SnZnS2 (P-6m2) was studied in rev-vdW-DF2, where its calculated band gap Eg equals 1.16 eV. Within GGA-PBEsol, tetragonal molybdenum monocarbide (MoC) (P4/nmm, no. 129) (at 10 GPa) is found to have a calculated band gap Eg of 0.00 eV. Experiment gives MoC (phase not stated) at ambient pressure a band gap of 0 eV (a metal, no gap). 6H-CdI2 (P3m1) was studied in LDA (VWN), where its calculated band gap Eg equals 1.98 eV. When CdI2 (phase not stated) is measured, the band gap is 3.1 eV (bulk). monoclinic titanium orthosilicate (TiSiO4) (P2, no. 3) (uniaxial strain ∥ [010]: +2.25%) was studied in PBE0, where its calculated band gap Eg equals 6.44 eV. SrMg2N2 (P4mm) (-1.5% uniaxial strain along [100], other dimensions held) was studied in GW (G0W0@PBE), where its calculated band gap Eg equals 1.96 eV. hexagonal B2NAs (P-6m2, no. 187) was studied in HSEsol, where its calculated band gap Eg equals 0.00 eV. Within TPSS, A15 V3Ge (Pm-3n) is found to have a calculated band gap Eg of 0.00 eV. In the lab, V3Ge (Pm-3n) shows a band gap of 0 eV (A15, a metal, no gap). tetragonal ScTiCu2 (P4/mmm, no. 123) was studied in r²SCAN, where its calculated band gap Eg equals 0.00 eV. Within HSE, monoclinic ordered W0.75Mo0.25Se1.25Te0.75 (Pm, no. 6) is found to have a calculated band gap Eg of 1.13 eV. monoclinic PbSnS2 (P2_1/c, no. 14) was studied in LDA (remark: doubtful: the k-points may have missed a band edge, or a crossing of bands), where its calculated band gap Eg equals 0.85 eV. Experiment gives PbSnS2 (Pnma) an optical gap of 1.05 eV. orthorhombic ordered Hf0.5Zr0.25Ti0.25O2 (Cmm2, no. 35) (uniaxial strain ∥ [100]: -3%) was studied in MS2, where its calculated band gap Eg equals 2.94 eV. Within r2SCAN+D3(BJ), monoclinic Si2GeSb4 (P2_1/m, no. 11) is found to have a calculated band gap Eg of 0.00 eV. monoclinic ordered Co2Si0.75Ge0.25 (Pm, no. 6) (uniaxial strain ∥ [010]: -3%) was studied in WC, where its calculated band gap Eg equals 0.00 eV. tetragonal ordered Zr0.25Ti0.75O2 (P-4m2, no. 115) (uniaxial strain ∥ [001]: +3%) was studied in GFN1-xTB (tight binding), where its calculated band gap Eg equals 1.62 eV. akimotoite (magnesium metasilicate) (R-3, no. 148) ((0001) biaxial strain, ε = -1%) was studied in GGA-PBEsol, where its calculated band gap Eg equals 5.83 eV. Experimentally, unstrained MgSiO3 (enstatite, Pbca) has a band gap of 8.8 eV (300 K, normal-incidence specular reflectance). orthorhombic ZrSi2O6 (C222, no. 21) ((001) biaxial strain, ε = +3%) was studied in PBE0@PBE, where its calculated band gap Eg equals 7.41 eV. Within WC, rhombohedral ordered CaZr0.5Hf0.5O3 (R3m, no. 160) is found to have a calculated band gap Eg of 3.64 eV. A 2D sheet of ordered Mg0.5Cd0.5Cl2 was studied in HSE06@PBE, where its calculated band gap Eg equals 5.51 eV. baddeleyite-type hafnium oxide was studied in optB88-vdW, where its calculated band gap Eg equals 4.04 eV. In experiments on it, the band gap is 5.8 eV (monoclinic). h-scandium nitride (P6_3/mmc, no. 194) was studied in GGA-PBE, where its calculated band gap Eg equals 0.47 eV. When ScN (Fm-3m) is measured, the band gap is 0.9 eV. tetragonal ordered MgS0.5Se0.5 (P-4m2, no. 115) (uniaxial strain ∥ [001]: -1.6%) was studied in PBE0, where its calculated band gap Eg equals 4.55 eV. Within HSE06@PBE, rhombohedral AlInO3 (R3c, no. 161) (at 5 GPa) is found to have a calculated band gap Eg of 3.93 eV. Within GGA-PBE, RuNi3Ge2Si2 (Pm) (-2% biaxial strain in the (001) plane) is found to have a calculated band gap Eg of 0.00 eV. MgSnO2 (P4mm) was studied in HSE06@PBE, where its calculated band gap Eg equals 2.28 eV. Within PW91, HfRuSe4 (P4/mmm) (on the lattice of HfSnSe4) is found to have a calculated band gap Eg of 0.00 eV. orthorhombic distrontium silicide ((010) biaxial strain, ε = -1.5%) was studied in PBE+D3(BJ), where its calculated band gap Eg equals 0.29 eV. rhombohedral zinc metasilicate (ZnSiO3) (R32, no. 155) was studied in GW (G0W0@PBE), where its calculated band gap Eg equals 5.51 eV. monoclinic RhPt2Te6 (C2/m, no. 12) was studied in vdW-DF-C09, where its calculated band gap Eg equals 0.00 eV. MoNbS4 (Cmmm) was studied in GGA-PBEsol, where its calculated band gap Eg equals 0.00 eV. Ti4CrN5 (R-3m) (at 3 GPa) was studied in WC, where its calculated band gap Eg equals 0.00 eV. Within BLYP, trigonal PbCdS2 (P3m1, no. 156) (with the lattice vectors of PbCdSe2) is found to have a calculated band gap Eg of 1.30 eV. trigonal ordered W0.5Mo0.5Se2 (P-3m1, no. 164) (at 6 GPa) was studied in GFN1-xTB (tight binding), where its calculated band gap Eg equals 0.64 eV. Experimentally, W0.5Mo0.5Se2 (monolayer, P63/mmc) has an optical gap of 1.57 eV (monolayer, 300 K, photoluminescence).